[r²SCAN] rhombohedral MgSiO3 (R32, no. 155), at 4 GPa: a = 4.808 Å, c-axis lattice parameter = 12.71 Å, theoretical density = 3.930 g/cm3, mean distance to the closest neighbouring atom = 1.827 Å, minimum first-shell coordination distance d_min of Mg = 1.923 Å, longest Mg bond length in the first coordination shell = 2.145 Å [experiment: MgSiO3 (enstatite, Pbca) at ambient pressure: density = 3.21 g/cm³ (specific gravity)]
[r²SCAN] trigonal W2InScO8 (P-3m1, no. 164), at 2 GPa: a = 5.792 Å, c-axis lattice parameter = 7.070 Å, theoretical density = 5.300 g/cm3, mean distance to the closest neighbouring atom = 1.880 Å, minimum first-shell coordination distance d_min of O = 1.739 Å, longest O bond length in the first coordination shell = 1.786 Å
[r²SCAN] orthorhombic Co5AlTa2 (C222, no. 21), +1.2% uniaxial strain along [100]: a = 5.214 Å, b = 7.473 Å, c-axis lattice parameter = 5.216 Å, theoretical density = 11.17 g/cm3, mean distance to the closest neighbouring atom = 2.525 Å, minimum first-shell coordination distance d_min of Al = 2.535 Å
[HSE06] MoSiGe (P3212), -0.75% biaxial strain in the (0001) plane: a = 4.639 Å, c-axis lattice parameter = 6.682 Å, theoretical density = 7.866 g/cm3, mean distance to the closest neighbouring atom = 2.594 Å, minimum first-shell coordination distance d_min of Si = 2.593 Å, longest Si bond length in the first coordination shell = 2.690 Å
[r²SCAN] B27 TiSi: a = 6.505 Å, b = 3.634 Å, c-axis lattice parameter = 4.988 Å, theoretical density = 4.279 g/cm3, mean distance to the closest neighbouring atom = 2.476 Å, minimum first-shell coordination distance d_min of Ti = 2.562 Å [experiment: a = 6.55, b = 3.64, c = 4.99 Å (published cell of synthetic TiSi, on the paper's own axes), density = 4.34 g/cm³ (FeB type)]
[r²SCAN] orthorhombic NbKO3 (Amm2, no. 38): a = 3.966 Å, b = 5.715 Å, c-axis lattice parameter = 5.741 Å, theoretical density = 4.594 g/cm3, mean distance to the closest neighbouring atom = 2.071 Å, minimum first-shell coordination distance d_min of Nb = 1.873 Å [experiment: a = 4.007 Å (perovskite, on the paper's own axes), density = 4.62 g/cm³ (distorted perovskite)]
[r²SCAN] tetragonal Rb2TeBr6 (I4/m, no. 87): a = 7.612 Å, c-axis lattice parameter = 11.12 Å, theoretical density = 4.009 g/cm3, mean distance to the closest neighbouring atom = 2.919 Å, mean nearest-neighbour distance of Br = 2.720 Å
[HSE06+D3] monoclinic B2BrI5 (Pm, no. 6), at 2 GPa: a = 6.651 Å, b = 6.829 Å, c-axis lattice parameter = 6.685 Å, theoretical density = 4.634 g/cm3, mean distance to the closest neighbouring atom = 2.048 Å, minimum first-shell coordination distance d_min of Br = 1.891 Å
[r²SCAN] trigonal Si5C (P3m1, no. 156), -0.8% biaxial strain in the (0001) plane: a = 3.569 Å, c-axis lattice parameter = 9.006 Å, theoretical density = 2.548 g/cm3, mean distance to the closest neighbouring atom = 2.123 Å, minimum first-shell coordination distance d_min of Si = 1.914 Å, longest Si bond length in the first coordination shell = 2.341 Å
[r²SCAN] rhombohedral ZnMg4O5 (R-3m, no. 166): a = 2.979 Å, c-axis lattice parameter = 36.46 Å, theoretical density = 4.313 g/cm3, mean distance to the closest neighbouring atom = 2.100 Å, minimum first-shell coordination distance d_min of O = 2.088 Å, longest O bond length in the first coordination shell = 2.135 Å
[rev-vdW-DF2] rhombohedral ZnSnS2 (R3m, no. 160): a = 3.829 Å, c-axis lattice parameter = 23.29 Å, theoretical density = 4.183 g/cm3, mean distance to the closest neighbouring atom = 2.437 Å
[r²SCAN] monoclinic Ga2SeTe2 (Cc, no. 9): a = 12.45 Å, b = 7.105 Å, c-axis lattice parameter = 7.971 Å, theoretical density = 5.187 g/cm3, mean distance to the closest neighbouring atom = 2.474 Å, β (conventional cell) = 120.7 degrees
[r²SCAN] trigonal Al6P2As3Sb (P3m1, no. 156): a = 4.013 Å, c-axis lattice parameter = 19.86 Å, theoretical density = 3.420 g/cm3, mean distance to the closest neighbouring atom = 2.438 Å
[r²SCAN] tetragonal Cu4Pd (I4/m, no. 87): a = 5.763 Å, c-axis lattice parameter = 3.674 Å, theoretical density = 9.814 g/cm3, mean distance to the closest neighbouring atom = 2.529 Å
[r²SCAN] NaLiCdO2 (P3m1), +1.5% biaxial strain in the (11-20) plane: a = 3.412 Å, c-axis lattice parameter = 6.328 Å, theoretical density = 4.597 g/cm3, mean distance to the closest neighbouring atom = 2.146 Å, minimum first-shell coordination distance d_min of O = 1.954 Å, longest O bond length in the first coordination shell = 2.435 Å
[r²SCAN] RhPt2Al2 (C2/m): a = 7.114 Å, b = 4.105 Å, c-axis lattice parameter = 5.148 Å, theoretical density = 12.09 g/cm3, mean distance to the closest neighbouring atom = 2.513 Å, average distance from Rh to its 6 nearest neighbors = 2.539 Å
[HSE06] Li3ReO4 (I-42m), at 5 GPa: a = 4.967 Å, c-axis lattice parameter = 6.525 Å, theoretical density = 5.591 g/cm3, mean distance to the closest neighbouring atom = 1.874 Å, minimum first-shell coordination distance d_min of Li = 1.935 Å, longest Li bond length in the first coordination shell = 2.018 Å
[HSE06] α-SnS, -0.75% uniaxial strain along [010]: a = 11.39 Å, b = 3.936 Å, c-axis lattice parameter = 4.519 Å, theoretical density = 4.941 g/cm3, mean distance to the closest neighbouring atom = 2.627 Å, minimum first-shell coordination distance d_min of S = 2.627 Å [experiment: SnS (orthorhombic, Pnma): a = 4.329 Å (a, setting, XRD, on the paper's own axes); unstrained SnS (orthorhombic, Pnma): density = 5.08 g/cm³]
[r²SCAN] trigonal Pd2SrRaO6 (P3m1, no. 156): a = 5.715 Å, c-axis lattice parameter = 5.331 Å, theoretical density = 6.855 g/cm3, mean distance to the closest neighbouring atom = 2.141 Å
[r²SCAN] monoclinic Mg3Te2S (Cc, no. 9), -0.75% biaxial strain in the (001) plane: a = 7.519 Å, b = 13.06 Å, c-axis lattice parameter = 7.574 Å, theoretical density = 3.401 g/cm3, mean distance to the closest neighbouring atom = 2.568 Å, minimum first-shell coordination distance d_min of Mg = 2.465 Å
[r²SCAN+rVV10] rhombohedral SnTe (R-3m, no. 166), +1.5% biaxial strain in the (0001) plane: a = 4.362 Å, c-axis lattice parameter = 24.71 Å, theoretical density = 6.027 g/cm3, mean distance to the closest neighbouring atom = 2.952 Å, minimum first-shell coordination distance d_min of Sn = 2.952 Å, longest Sn bond length in the first coordination shell = 2.952 Å [experiment: unstrained SnTe (Fm-3m): density = 6.48 g/cm³]
[r²SCAN] monoclinic PbSnAg2Br6 (Cm, no. 8), +2% biaxial strain in the (001) plane: a = 12.28 Å, b = 9.075 Å, c-axis lattice parameter = 7.810 Å, theoretical density = 4.520 g/cm3, mean distance to the closest neighbouring atom = 2.739 Å, minimum first-shell coordination distance d_min of Br = 2.644 Å
[HSE06] BaCa3S4 (P4/mmm), at 2 GPa: a = 4.156 Å, c-axis lattice parameter = 11.62 Å, theoretical density = 3.192 g/cm3, mean distance to the closest neighbouring atom = 2.816 Å, average S-site bond length (6 nearest neighbors) = 2.928 Å
[r²SCAN] cubic GaSb, +2.4% biaxial strain in the (111) plane: a = 6.212 Å, theoretical density = 5.311 g/cm3, mean distance to the closest neighbouring atom = 2.660 Å, minimum first-shell coordination distance d_min of Ga = 2.660 Å, longest Ga bond length in the first coordination shell = 2.700 Å, strain along the (111) plane normal = -1.021 % [experiment: unstrained GaSb (diamond-like, F-43m): a = 6.095 Å; unstrained GaSb (zincblende, F-43m): density = 5.614 g/cm³]